Task: estimate the r2SCAN result for orthorhombic MgCoNi [Amm2].
Answer: mean atomic volume 13 Å³ per atom

Task: estimate the r2SCAN result for tetragonal Ba<sub>2</sub>Pd<sub>7</sub>ZnP<sub>3</sub> [I-4m2].
Answer: mean atomic volume 19 Å³ per atom

Q: What does r2SCAN give for tetragonal Mg<sub>6</sub>In<sub>2</sub>N [P4/mmm]?
A: The mean atomic volume is 19 Å³ per atom.

Q: What does r2SCAN give for NaTaWO6 [Imma]?
A: The mean atomic volume is 15 Å³ per atom.

Task: estimate the r2SCAN result for orthorhombic BaMg<sub>10</sub>Al<sub>2</sub> [Fmmm].
Answer: mean atomic volume 24 Å³ per atom

Task: estimate the r2SCAN+rVV10 result for Sc3TiO6 [R-3].
Answer: mean atomic volume 12 Å³ per atom

Task: estimate the HSEsol result for tetragonal MgHgSi<sub>2</sub>As<sub>4</sub> [I-4].
Answer: mean atomic volume 23 Å³ per atom

Q: What does r2SCAN give for Ca2RhZn6 [R-3m]?
A: The mean atomic volume is 18 Å³ per atom.

In experiments on Mn3GeC (I4/mcm), the volume is 11.68 Å³/atom (diffraction).
Task: estimate the r2SCAN result for cubic Mn<sub>3</sub>GeC [Pm-3m].
Answer: mean atomic volume 13 Å³ per atom

When SrO2 (I4/mmm) is measured, the volume is 13.76 Å³/atom (diffraction).
Task: estimate the HSE06 result for SrO2 [Immm].
Answer: mean atomic volume 15 Å³ per atom

Experimentally, SrCuSn2 (Cmcm) has a volume of 25.24 Å³/atom (diffraction).
Q: What does r2SCAN give for SrCuSn2 [Cmcm]?
A: The mean atomic volume is 25 Å³ per atom.

Task: estimate the r2SCAN result for rhombohedral Sc<sub>4</sub>HfN<sub>4</sub> [R-3m].
Answer: mean atomic volume 13 Å³ per atom

Task: estimate the r2SCAN result for triclinic Ag<sub>4</sub>Cu<sub>8</sub>AuP<sub>3</sub>S<sub>16</sub> [P1].
Answer: mean atomic volume 19 Å³ per atom

Task: estimate the vdW-DF-cx result for triclinic AsTeSe<sub>2</sub> [P1].
Answer: mean atomic volume 28 Å³ per atom

As measured, MgSb2O6 (P42/mnm) has a volume of 10.97 Å³/atom (diffraction).
Task: estimate the r2SCAN+U+rVV10 result for byströmite (MgSb<sub>2</sub>O<sub>6</sub>).
Answer: mean atomic volume 11 Å³ per atom

Q: What does PBEsol give for Ta5W [C2/m]?
A: The mean atomic volume is 17 Å³ per atom.

Task: estimate the r2SCAN+rVV10 result for monoclinic Bi<sub>3</sub>InSe<sub>6</sub> [Pm].
Answer: mean atomic volume 28 Å³ per atom

Measurements on Fe3Sn (P63/mmc) find a volume of 13.98 Å³/atom (diffraction).
Task: estimate the r2SCAN result for hexagonal Fe<sub>3</sub>Sn.
Answer: mean atomic volume 14 Å³ per atom

Q: What does r2SCAN+U+rVV10 give for monoclinic CuZn(OH)<sub>3</sub>Cl [P2<sub>1</sub>/m]?
A: The mean atomic volume is 11 Å³ per atom.

Q: What does r2SCAN give for orthorhombic Mg<sub>11</sub>Cu<sub>4</sub>In<sub>9</sub> [Cmmm]?
A: The mean atomic volume is 20 Å³ per atom.

Task: estimate the r2SCAN+U result for orthorhombic NaCaMnO<sub>4</sub> [Pnma].
Answer: mean atomic volume 14 Å³ per atom

Q: What does HSE06+D3 give for CuInSiTe4 [I-4]?
A: The mean atomic volume is 29 Å³ per atom.

Q: What does r2SCAN give for wurtz-stannite Ag<sub>2</sub>CdGeS<sub>4</sub>?
A: The mean atomic volume is 23 Å³ per atom.

Q: What does r2SCANh give for tetragonal Pb<sub>8</sub>Zr<sub>4</sub>Ti<sub>3</sub>GeO<sub>24</sub> [I4mm]?
A: The mean atomic volume is 13 Å³ per atom.